Calculated properties

EuGeN₂ (112̄0) surface (space group P3m1), 3.5 Å thick by DFT (PBEsol) => electron work function 2.23 eV
intermetallic Ti₂CoCu (010) surface (space group P2₁/m), 4.5 Å thick by DFT (PBEsol) => D(E) averaged from about 0.2 eV below to about 0.2 eV above E_F 1.232 states/eV per atom
TaNbN (space group P4/nmm) by DFT (PBEsol) => D(E) averaged from about 0.2 eV below to about 0.2 eV above E_F 0.545 states/eV per atom, G_H 121.9 GPa, VRH Young's modulus 318.9 GPa, C11 467.3 GPa, C12 185.3 GPa, C13 189.0 GPa
KLiHfN₂ (potassium lithium hafnium nitride) (space group Pmm2) by DFT (PBE) => a 3.761 Å, b-axis length 3.761 Å, unit-cell edge length c 6.194 Å
ordered Sn₀.₃₇₅Ge₀.₆₂₅ (space group P4̄3m), neutral Sn antisite on the Ge site (next to 1 Ge and 3 Sn), 32-site supercell, μ_Ge at the Ge-rich limit by DFT (PBEsol) => formation energy 0.02 eV
Cd5S4Se (space group Imm2), (100) surface, 6.2 Å film by r2SCAN meta-GGA => E_vac − E_CBM 3.96 eV
ScAlO3 (space group R3c), (11-20) surface, 5.1 Å film by DFT (PBE) => VBM depth below vacuum 6.39 eV
3R-MoS₂, free-standing 2D crystal, 1-layer by optB86b-vdW => VBM depth below vacuum 6.08 eV; vs lab value: MoS2 (2H monolayer, P63/mmc): ionisation energy 6.02 eV (monolayer, UPS)
intermetallic HfCd (110) surface (space group P4/nmm), 4.3 Å thick by r²SCAN+D3(BJ) => D(E) averaged from about 0.2 eV below to about 0.2 eV above E_F 0.959 states/eV per atom
gamma-TiCu (space group P4/nmm), (100) surface, 9.4 Å film by DFT (PBEsol) => electron work function 3.69 eV
ordered In₀.₅Ga₀.₅O (space group R3m), free-standing 2D crystal, number of layers: 4 by PBE+D3(BJ) => mean distance to the closest neighbouring atom 2.044 Å, out-of-plane distance between the outermost atoms 23.94 Å, mean interlayer spacing ⟨d⟩ 6.572 Å
MgAl₂S₄ (magnesium aluminum sulfide) (space group Pnma), Ge atom occupying an Al lattice site (4-fold site), 1 of 8 replaced by PBEsol+D3(BJ) (remark: doubtful: it includes the strain energy of another functional's geometry) => energy of substitution 2.73 eV
MnAs (manganese arsenide) (space group Pnma) by DFT (PBEsol) => enthalpy of formation -0.31 eV/atom; vs lab value: MnAs (P63/mmc): formation enthalpy -59 kJ/mol (single crystal, 298.15 K)
rutile-type IrO₂, Sb atom occupying an Ir lattice site, 1 of 8 replaced by r²SCAN+rVV10 => D(E) averaged from about 0.4 eV below to about 0.4 eV above E_F 0.432 states/eV per atom
ordered Hf₀.₅Zr₀.₅O₂ (space group P4̄m2) by PBE0@PBE => calculated widest DOS gap near the Fermi level E_F 6.974 eV, calculated electronic gap between occupied and empty levels 6.974 eV
ordered W₀.₇₅Mo₀.₂₅Te₂ (space group Pm), I atom occupying a Te lattice site (site 8 of 8), 1 of 16 replaced by DFT-LDA => D(E) averaged from about 0.4 eV below to about 0.4 eV above E_F 0.313 states/eV per atom
ordered Sc₀.₆In₀.₂Ga₀.₂N (space group Cm) by DFT (PBE) (remark: doubtful: the cell and its end members may not have kept one structure) => excess enthalpy over a mechanical mixture of C2/m Sc₃In₂N₅ and C2/m Sc₃Ga₂N₅ 11.77 meV/atom
NbP (niobium phosphide) (space group I4₁md), (100) face, 8.4 Å thick by HSE06 hybrid DFT (remark: doubtful: the step to a band edge, which was taken from another method's bands, may not hold here) => calculated E_g 0.00 eV; vs lab value: bulk NbP (non-centrosymmetric tetragonal, I41md): band gap 0 eV (metallic, no gap)
TiWN (titanium tungsten nitride) (space group Cm), Zr atom occupying a Ti lattice site (site 1 of 2), dopant: Zr, 16.7% by DFT-LDA => D(E) averaged from about 0.4 eV below to about 0.4 eV above E_F 0.405 states/eV per atom
TaNbCN (space group Cm) by PET-MAD-S 1.6 (machine-learned potential) => volume per atom 11.2 Å³ per atom
NbBiCl (niobium bismuth chloride) (space group P3m1), free-standing 2D crystal, 1-layer by DFT-LDA (remark: doubtful) => electron work function 4.10 eV
AlN (aluminum nitride), neutral N vacancy in a sheet, calculated in a cell of 32 atoms by r2SCAN meta-GGA => E_vac − E_CBM 2.44 eV
Al, thin film exposing the (0001) face, about 12 Å thick, with copper in place of the outermost aluminum by r2SCAN meta-GGA (remark: doubtful) => D(E) averaged from about 0.2 eV below to about 0.2 eV above E_F 0.313 states/eV per atom
InScAl2O6 (space group R3) by SevenNet-l3i5 (machine-learned potential) => enthalpy of formation -2.73 eV/atom
intermetallic Ti₂Ag (space group I4/mmm) by DFT (PBE) => enthalpy of formation -0.07 eV/atom; vs lab value: formation enthalpy -6.901 kJ/mol (powder, direct synthesis calorimetry)
alpha-Ta2C (space group P-3m1) by PET-OMat-S (machine-learned potential) => volume per atom 13.9 Å³ per atom; vs lab value: volume 13.77 Å³/atom (293 K, diffraction)
CuHg3S4 (space group Pmm2) by PBE+D3(BJ) => D(E) averaged from about 0.4 eV below to about 0.4 eV above E_F 0.374 states/eV per atom
1T-PtSe₂, free-standing 2D crystal, 1-layer by PET-OMat-S (machine-learned potential) (remark: doubtful: it includes the strain energy of another functional's geometry) => enthalpy of formation -0.39 eV/atom
CaMgRh₄O₈ (calcium magnesium rhodium oxide) (space group F4̄3m) by SevenNet-0 (machine-learned potential) => K_0 153 GPa
La₂Zr₂O₇ (lanthanum zirconium oxide) (space group Fd3̄m) by DFT (PBE) => CBM effective mass 1.08 mₑ
ordered Ge₀.₁₂₅Si₀.₈₇₅ (010) surface (space group Cmm2), 19.0 Å thick hydrogen-passivated film by DFT (PBEsol) => VBM depth below vacuum 4.37 eV
Ge₂IrPd₂PtSi₂ (space group Pm) by PW91 => D(E) averaged from about 0.4 eV below to about 0.4 eV above E_F 0.267 states/eV per atom, excess enthalpy over a mechanical mixture of Pm PtPd₃Ge₂Si₂ and Pm PtIr₃Ge₂Si₂ -9.034 meV/atom